According to LAK, Zr3GeO8 [No. 215] (remark: without LO-TO splitting) has a highest phonon wavenumber at q = 0 (without LO–TO splitting) of 763 1/cm.

According to GGA-PBE, CsCl-type NiZr has an average volume per atom of 17 Å3/atom. Measurements on NiZr (Cmcm) find a volume of 16.65 Å³/atom (diffraction).

According to GGA-PBE, Li2In3Sn2Pb [No. 47] has an average volume per atom of 25 Å3/atom.

According to HSEsol, ScAl3O6 [No. 164] has a computed electronic band gap of 6.0 eV.

According to GGA-PBEsol, TiNbMo4 [No. 10] (under 6 GPa pressure) has an average DOS within approximately ±0.2 eV of the Fermi level of 0.724 states/eV per atom.

At the r²SCAN level, Hf2N2O [No. 15] (under biaxial strain of -1% in the (001) plane) shows a directionally averaged hole effective mass (harmonic mean) of 0.738 m_0, a strain energy Es of 4.268 meV atom⁻¹ and a mean in-plane normal stress in the tension-positive convention of -5.256 GPa.

At the vdW-DF-cx level, W3MoS8 [No. 187] shows a computed electronic band gap of 0.8 eV. When Mo0.25W0.75S2 (alloy, P63/mmc) is measured, the optical gap is 1.9 eV (1 layer, reflectance contrast at room temperature).

At the r2SCAN+rVV10 level, a sheet of Sn3Se5S (remark: doubtful) shows an E_vac − E_CBM of 5.2 eV.